Calculated properties

We ran PET-OMat-S (machine-learned potential) on orthorhombic Ag3CuIn4 in No. 25 (+1.5% biaxial strain in the (001) plane) and found that its mean atomic volume is 21 Å3/atom.

When MoCSi in I4mm (+2% biaxial strain in the (001) plane) is calculated with GGA-PBEsol, the mean atomic volume is 12 Å3/atom.

When tetragonal Mo5B2Si in No. 140 (+2.4% biaxial strain in the (001) plane) is calculated with GGA-PBEsol, the mean atomic volume is 13 Å3/atom. In experiments on unstrained Mo5B2Si (I4/mcm), the volume is 12.46 Å³/atom (diffraction).

We ran r²SCAN+D3(BJ) on tetragonal SnZnO2 in No. 99 and found that its mean atomic volume is 16 Å3/atom.

When PdCrO2 in C2/m is calculated with PET-OMat-S (machine-learned potential) (remark: doubtful), the mean atomic volume is 12 Å3/atom.

When orthorhombic AuCdSn8 in No. 21 is calculated with GGA-PBEsol, the mean atomic volume is 26 Å3/atom.

We ran GGA-PBE on tetragonal WO3 in No. 129 and found that its mean atomic volume is 14 Å3/atom. Measurements on it find a volume of 13.83 Å³/atom (diffraction).

When trigonal Ga4Te2SeS in No. 156 (+1.2% biaxial strain in the (0001) plane) is calculated with LDA, the mean atomic volume is 26 Å3/atom.

We ran r²SCAN+D3(BJ) on trigonal Mg2SiO4 in No. 164 (+3% biaxial strain in the (10-10) plane) and found that its mean atomic volume is 11 Å3/atom. Measurements on unstrained Mg2SiO4 (Pnma) find a volume of 10.37 Å³/atom (diffraction).

When trigonal Ta2NbGe3 in No. 164 is calculated with WC, the mean atomic volume is 18 Å3/atom.

We ran GGA-PBEsol on cubic Al2AsSb in No. 216 (-0.5% biaxial strain in the (001) plane) and found that its mean atomic volume is 26 Å3/atom.

We ran MACE-MPA-0 (machine-learned potential) on orthorhombic VSi in No. 65 and found that its mean atomic volume is 13 Å3/atom.